DFT results

We ran SG4 on a slab model of the (110) surface of Y3ZnGa2 (around 10 Å in thickness) and found that its theoretical band gap is 0.00 eV.
When monoclinic Ba3Zn2NiO6 [C2] is calculated with HISS, the magnetic moment is 0.17 μB per atom.
We ran rev-vdW-DF2 on a sheet of Ge2SSe [Pmc21] (1 layer) and found that its ionization energy is 4.80 eV. In the lab, Ge2SSe (alloy, Pnma) shows an ionisation energy of 5.6 eV (XPS).
When a neutral Va_{V} center (site 1 of 2) in monoclinic W2V2S7Se [Cm] (24 atoms per supercell) is calculated with PBEsol+DMFT, the largest instantaneous moment of a d shell is 1.780 μB.
We ran HSE06 on IrCo5Al6 [Cmmm] and found that its density of states within about 0.4 eV of the Fermi level is 0.264 states/eV per atom.
When monoclinic Cs2NH5 [Cm] is calculated with PBEsol, the mean electronic relative permittivity is 2.961 and the long-wavelength refractive index (mean over directions) is 1.721.
When monoclinic Mg2Au9 [C2/m] is calculated with EAM (force field) (remark: without LO-TO splitting), the highest zone-center phonon is 297 cm⁻¹.
When a neutral Vac_{Te} center (site 2 of 3) in monoclinic CdZn3STe3 [Pm] (32 atoms per supercell) is calculated with DD-r2SCANH, the theoretical widest gap near the Fermi level is 2.269 eV and the theoretical gap between filled and empty levels is 2.269 eV.
We ran rev-vdW-DF2 on trigonal Ru3Ir2Co5 [P3m1] and found that its density of states within about 0.4 eV of the Fermi level is 1.109 states/eV per atom, its spin polarisation near the Fermi level is -9.75 % and its largest spin moment on one atom is 1.633 μB.
We ran PBEsol on tetragonal Zr4Cu4Si3GeAs4 [I-42m] and found that its volume is 15.9 Å³ per atom.
We ran WC on monoclinic LaCoAl [C2/m] (remark: doubtful: it includes the strain energy of another functional's geometry) and found that its formation energy is -0.36 eV per atom.
When the (10-10) face of trigonal ScAl5N6 [P31m] (14.3 Å thick layer) is calculated with HLE16, the electron affinity is 2.93 eV.
We ran r2SCAN on chalcopyrite CuGaS2 and found that its theoretical band gap is 1.26 eV. Measurements on it find a band gap of 2.4 eV (chalcopyrite, 300 K).
We ran HSE06 on a neutral Cu_{Ru} center in tetragonal Ru2CuO6 [P42/mnm] (36 atoms per supercell) (remark: doubtful: the run may have ended in a false, metastable or unconverged electronic or spin state) and found that its density of states within about 0.4 eV of the Fermi level is 0.384 states/eV per atom.
We ran HSE06 on a Zn_{Al} center in L12 TiAl3 (site fraction 1/24) and found that its substitution energy is -0.14 eV.
When a sheet of BiSeI [P21/m] (1 layer) is calculated with LDA, the ionization energy is 6.25 eV. Measurements on BiSeI (Pnma) find an ionisation energy of 6.3 eV (approximate; BiOI contamination observed on sample surface).
When an Y_{Mo} center in monoclinic MoAl5 [C2/c] (site fraction 1/6) is calculated with PET-OMAD-S (machine-learned potential), the substitution energy is 1.47 eV.
When triclinic Ti13Ni2 [P-1] is calculated with r2SCAN, the density of states within about 0.4 eV of the Fermi level is 1.168 states/eV per atom.
We ran LDA on triclinic CuAuB2S4 [P1] and found that its hole mass (harmonic mean over directions) is 1.147 m_e.
We ran PBEsol on cubic Ir4InSe8 [F-43m] (remark: without LO-TO splitting) and found that its highest zone-center phonon is 244 cm⁻¹.
When a neutral Al_{i} center in rhombohedral TiAgAl3 [R3m] (35 atoms per supercell) is calculated with r2SCAN, the density of states within about 0.4 eV of the Fermi level is 0.434 states/eV per atom.
We ran r2SCAN+D3(BJ)-ATM on Ti substituting for Cu in ilmenite-type CuVO3 [R-3] (1 in 8) and found that its net spin moment of the cell is 3 μB and its largest spin moment on one atom is 0.786 μB.
When the (100) face of tetragonal BaAgSF [P4/nmm] (4.2 Å thick layer) is calculated with HSE06, the ionization energy is 4.85 eV.
We ran PBEsol+D3 on monoclinic Sb2Te2Se3 [C2/m] and found that its formation energy is -0.04 eV per atom.